chalcopyrite ZnSiSb2, (110)-oriented surface / r2SCAN meta-GGA / surface energy: 0.62 J/m2
cubic HfCa6O8 (Fm-3m) / r2SCAN meta-GGA / calculated least direct gap: 4.70 eV
orthorhombic Al2Zr (Cmmm), elements: metals / r2SCAN meta-GGA / energy of the cheapest swap of two unlike atoms: 2.51 eV
Fe4Ni15Si (P4/mmm) / r2SCAN meta-GGA / bulk modulus: 216 GPa
cubic In32P31O (P-43m) / r²SCAN+rVV10 / shear modulus: 32 GPa / Young's modulus: 84 GPa
SrPrCuSe3 (Pnma), (101) surface / r²SCAN+rVV10 / surface energy: 0.66 J/m2
monoclinic GaInZnO4 (P21/m) / HSE06+D3 / volume: 11.5 Å³/atom
beta-NaFeO2-type SnMgN2 / r²SCANh / volume: 13.8 Å³/atom
cubic Mo2Gd2O7 (Fd-3m) / r2SCAN meta-GGA (remark: the magnetic order is undecided) / net magnetic moment: 1.64 μB/atom; vs observed: saturation moment per atom 1.436 μB (cubic pyrochlore, powder, 2.5 K, magnetisation)
VAu7 (Fm-3m), (110) surface / r²SCAN+rVV10 / surface energy: 1.42 J/m2
monoclinic Nb12O29 / r2SCAN meta-GGA (remark: the magnetic order is undecided) / net magnetic moment: 0.03 μB/atom
triclinic BiHg8 (P-1) / DFT-LDA / formation energy: 0.01 eV/atom
Ba2TmCl7 (P21/c) / r²SCAN+rVV10 / shear modulus: 17 GPa / Young's modulus: 43 GPa
trigonal NiScLaP2 (P-3m1) / r2SCAN meta-GGA / net magnetic moment: 0.00 μB/atom
inverse perovskite SnNd3N / r2SCAN meta-GGA (remark: 4f moments left out) / net magnetic moment: 0.00 μB/atom
monoclinic ordered Sc0.125Ga0.875N (Cm) / HSE06 hybrid DFT / formation energy: -0.68 eV/atom